Computed values

Formula; Symmetry; System; Method; Remark; Result; measured
monoclinic selenium monosulfide; C2; C2-type order, 100% pairs of dissimilar atoms; optB86b-vdW; doubtful: it includes the strain energy of another functional's geometry; enthalpy of formation -0.02 eV/atom; -
RbKRhF6; F-43m; +0.75% uniaxial strain along [001]; PBE; -; calculated band-gap energy 0.00 eV; -
α-quartz silicon dioxide; P3221; +0.75% equibiaxial strain in (11-20); PBEsol; -; volume per atom 12.9 A^3/atom; unstrained SiO2 (P3221): volume 12.56 Å³/atom (diffraction)
MoP; P-6m2; -; PBE; -; "mean density of states in a window of roughly ±0.2 eV centred on EF 0.406 states/eV per atom; average electron speed at the Fermi level 6.010 10⁵ m/s"; -
orthorhombic ordered Sn0.3Ge0.3Si0.4; Imm2; -; PET-OMAD-S (machine-learned potential); -; "G_Hill 32.37 GPa; modulus of elasticity (Hill average) 82.73 GPa"; -
rocksalt calcium sulphide; -; -; TASK; -; calculated band-gap energy 3.75 eV; band gap 4.43 eV (NaCl structure, 2 K, indirect, X-Gamma)
wurtzite silicon carbide; -; -; PBE; -; volume per atom 10.5 A^3/atom; volume 10.34 Å³/atom (diffraction)
delta1-molybdenum mononitride; -; [1-100] axis strained uniaxially by +2%; LDA; -; "mean density of states in a window of roughly ±0.2 eV centred on EF 0.531 states/eV per atom; average electron speed at the Fermi level 6.337 10⁵ m/s; total energy per atom referenced to zero strain 6.836 meV atom⁻¹; uniaxial stress (tension positive) 10.92 GPa"; -